crystal & symmetry & case & experiment & functional & remark & cell volume per atom [Å3/atom] \\
\hline
MgCd$_2$HgTe$_4$ (magnesium cadmium mercury telluride) & #156 & - & - & DFT-PBEsol & - & 34.1 \\
ZnAl$_2$SnN$_4$ (zinc aluminum tin nitride) & #8 & - & - & r2SCAN+D3(BJ) & - & 11.7 \\
C4OS5 & Pc & at 2 GPa & C4OS5 (Pc) at ambient pressure: volume 18.66 Å³/atom (294 K, diffraction) & rVV10 & - & 16.2 \\
Mn$_3$Fe$_2$IrSi$_6$ (manganese iron iridium silicide) & #12 & - & - & r2SCAN+rVV10 & - & 10.8 \\
Mo-Cr-Al compound MoCr$_4$Al & #216 & ε_[110] = +0.75%, uniaxial & - & DFT-HSE06 & - & 12.5 \\
wurtzite-stannite Cu$_2$GeS$_4$Zn & - & - & - & DFT-r2SCAN & - & 18.5 \\
As$_6$BIn$_5$ & #6 & - & - & DFT-r2SCAN & - & 25.8 \\
MoS$_4$Se$_2$Ta$_2$ & #187 & - & - & rev-vdW-DF2 & - & 20.2 \\
Ba-Sr-Ca-Mg compound Ba$_6$Sr$_5$CaMg$_4$ & #12 & biaxial ε$_∥$ = +2%, (010) plane & - & MACE-MPA-0 (machine-learned potential) & - & 48.9 \\
RuZrNbN2 & R3m & -1% uniaxial strain along [0001] & - & DFT-r2SCAN & - & 12.4 \\
LiAlS2 & I-42d & - & - & DFT-PBEsol & - & 19.6 \\
Al$_2$AsGa$_4$N$_3$P$_2$ & #146 & biaxial ε$_∥$ = +2.4%, (0001) plane & - & MACE-MPA-0 (machine-learned potential) & - & 16.3 \\
SrMgSi (strontium magnesium silicide) & #62 & ε_[100] = -1%, uniaxial & - & DFT-r2SCAN & - & 25.2 \\
GeHf$_2$O$_8$Zr & #65 & - & - & DFT-r2SCAN & - & 11.7 \\
Pb$_2$Zr$_3$O$_8$ (lead zirconium oxide) & #12 & biaxial ε$_∥$ = +1%, (010) plane & - & PET-MAD-S 1.6 (machine-learned potential) & - & 16.4 \\
In-Ga compound InGa$_2$ & #139 & - & - & DFT-HSE06 & - & 21.3 \\
C$_8$H$_9$N$_3$O$_2$S$_2$ & #2 & - & volume 10.53 Å³/atom (293 K, diffraction) & DFT (LDA) & - & 9.4 \\
CdGeO3 perovskite & Pnma & - & CdGeO3 (C2/c): volume 12.98 Å³/atom (diffraction) & DFT-PBEsol & - & 10.4 \\
Sr3Ga2As4 & C2/m & -0.5% uniaxial strain along [010] & - & DFT-r2SCAN & - & 27.3 \\
C$_8$H$_8$Fe$_2$N$_8$O$_4$S$_2$ & #2 & - & volume 12.20 Å³/atom (183 K, diffraction) & r2SCAN+D3(BJ) & - & 12.1 \\
F & #87 & pressure: 4 GPa & - & PET-OMat-S+D3(BJ) (machine-learned potential) & - & 12.6 \\
Hf-Mn-Rh-Fe compound HfMnRhFe & #216 & - & - & SevenNet-l3i5 (machine-learned potential) & - & 14.9 \\
AsBiGa$_2$ & #122 & pressure: 3 GPa & - & DFT-HSE06 & doubtful: the k-mesh, or the interpolation on it, may be too coarse & 25.6 \\
Sn2PtS3Se3 & P3m1 & at 3 GPa & - & optPBE-vdW & - & 22.2 \\
zinc-blende HgO & - & - & HgO (Imm2): volume 16.13 Å³/atom (diffraction) & DFT (LDA) & - & 17.2 \\
CIn$_2$O & #166 & biaxial ε$_∥$ = +1.6%, (0001) plane & - & DFT-PBEsol & - & 15.0 \\
TiV2W & Immm & -3% biaxial strain in the (100) plane & - & DFT-r2SCAN & - & 14.4 \\
Pd-Sn compound Pd$_3$Sn & #225 & - & Pd3Sn (Pm-3m): volume 15.71 Å³/atom (diffraction) & DFT (LDA) & - & 15.3 \\
F$_6$Rb$_3$Sb & #146 & - & - & DFT-PBEsol & - & 20.7 \\
Hf-Nb-Mo compound Hf$_2$NbMo$_3$ & #166 & - & - & PET-MAD-S 1.6 (machine-learned potential) & - & 18.4 \\
Fe14AlPb & Cmmm & - & - & DFT-r2SCAN & - & 12.7 \\
alpha-O$_2$Te & - & biaxial ε$_∥$ = +1%, (001) plane & unstrained O2Te (P41212): volume 14.66 Å³/atom (diffraction) & DFT-PBEsol & - & 14.7 \\